Simulation summary

DFT-PBE gives Al3 Cu2 Ir1 in Fmm2 a volume of 14.3 Å^3/atom. DFT-PBE predicts that ordered Ga₀.₅Sc₀.₂₅In₀.₂₅N in R3m has a volume of 11.1 Å^3/atom. PET-MAD-S 1.6 (machine-learned potential) gives cubic InN a volume of 15.6 Å^3/atom. As measured, InN (P63mc) has a volume of 15.39 Å³/atom (diffraction). DFT-r2SCAN gives CsCl-type VFe (remark: doubtful) a volume of 12.7 Å^3/atom. As measured, VFe (Pm-3m) has a volume of 12.32 Å³/atom (diffraction). DFT-r2SCAN predicts that wurtzite MgSe in P6₃mc has a volume of 26.2 Å^3/atom. PBE+D3(BJ) predicts that ordered ReSSe₀.₅Te₀.₅ in P3m1 has a volume of 19.3 Å^3/atom. PET-OMat-S (machine-learned potential) predicts that Ge2 Th3 in P4/mbm ((001) in-plane biaxial strain of -1.5%) has a volume of 26.2 Å^3/atom. Measurements on unstrained Ge2 Th3 (P4/mbm) find a volume of 26.51 Å³/atom (diffraction). DFT-PBE gives C1 N1 V1 Zr1 in P4/mmm (remark: doubtful) a volume of 11.0 Å^3/atom. DFT-PBE gives Ba2 Nb1 O6 Zr1 in P4/mmm (uniaxial strain ε = +2% along [100]) a volume of 14.7 Å^3/atom. DFT-PBEsol predicts that Cr1 In6 O12 in R3̄ has a volume of 11.9 Å^3/atom. PET-OMat-S (machine-learned potential) gives Al1 Co1 Ga1 Pd1 in P4mm (pressure: 4 GPa) a volume of 13.0 Å^3/atom. PET-OMat-S (machine-learned potential) gives Co3 Pt1 Si4 in Pm a volume of 12.7 Å^3/atom.